B20 MnSi (P213) by MACE-MPA-0 (machine-learned potential) -> cell volume per atom 12 Å³ per atom [experiment: volume = 11.82 Å³/atom (diffraction)]
Ru2CoSn (Fm-3m) by DFT (PBE) -> cell volume per atom 15 Å³ per atom
inverse perovskite Ba3PbO by MACE-MPA-0 (machine-learned potential) -> cell volume per atom 34 Å³ per atom [experiment: volume = 32.54 Å³/atom (diffraction)]
zinc blende ZnO by PET-OMAD-S+D3(BJ) (machine-learned potential) -> cell volume per atom 12 Å³ per atom [experiment: ZnO (P63mc): volume = 11.90 Å³/atom (293 K, diffraction)]